Simulation summary

Crystal & Space group & System & Functional & Remark & Result & lab value \\
\hline
Ba6In2NF & Fm-3m & -3.6% uniaxial strain along [001] & PBEsol & - & electronic density of states near the Fermi level (within about 0.2 eV) 0.870 states/eV per atom; total energy per atom referenced to zero strain 5.075 meV/atom; σ$_{uniaxial}$ (tensile > 0) -1.452 GPa & - \\
CdSnO2 & P4mm & on the lattice of CaSnO2 & rev-vdW-DF2 & - & mean nearest-neighbour distance 2.224 Å; mean distance between the cadmium site and the 4 closest atoms 2.234 Å & - \\
TaMo$_3$Se$_8$ & P$\bar{6}$m2, #187 & - & PBE+D3(BJ) & - & lattice constant a 3.317 Å; cell parameter along the c axis 25.35 Å; ρ$_{calc}$ 7.565 g/cm3; mean nearest-neighbour distance 2.545 Å; shortest Se–X distance (X in the first shell) 2.535 Å; distance from selenium to the furthest atom in its first coordination sphere 2.574 Å & - \\
CuGaO$_2$ (copper gallium oxide) & P3m1, #156 & - & PBE+D3 & - & magnetization M 0.05 μB per atom & - \\
ordered Ga$_{0.5}$Al$_{0.5}$As & P3m1, #156 & -2.4% biaxial strain in the (0001) plane, other dimensions held & PBEsol & without LO-TO splitting & highest-frequency Γ mode without LO–TO splitting 376 cm-1 & - \\
Fe3P & I-4 & +1% uniaxial strain along [001], other dimensions held & PBEsol & - & magnetization M 1.32 μB per atom & unstrained Fe3P (I-4): saturation moment per atom 1.381 μB (magnetization extrapolated to infinite field and 0 K) \\
Ge$_5$C$_3$ & Cm, #8 & +3% biaxial strain in the (001) plane & PBE & - & calculated energy band gap 0.00 eV & - \\
NbW$_2$ReTe$_8$ & Pmm2, #25 & - & PBE & - & effective mass of electrons 2.25 m0 & - \\
quartz (silica) & P3$_2$21, #154 & - & PBE & - & wavenumber of the lowest-lying optical phonon at the Brillouin zone centre (negative if imaginary) 113.1 cm-1; mean electronic dielectric constant ε$_∞$ 2.435; direction-averaged n(0) 1.560; double refraction (n$_e$ − n$_o$) 0.009 & electronic permittivity 2.4 (α-quartz), refractive index 1.544 (quartz, optical frequencies), size of the birefringence 0.009 (quartz, amethyst quartz) \\
Cs$_4$Rb$_2$Co$_2$O$_5$ & C2/m, #12 & - & PBE+U & - & magnetization M 0.00 μB per atom & - \\
ordered Mg$_{0.25}$Hg$_{0.75}$Te & Cm, #8 & - & PBEsol & - & atomic volume 34.4 Å³ per atom & - \\
Ba$_3$ZrSn$_2$O$_9$ & P4/mmm, #123 & - & SevenNet-l3i5 (machine-learned potential) & - & atomic volume 14.9 Å³ per atom & - \\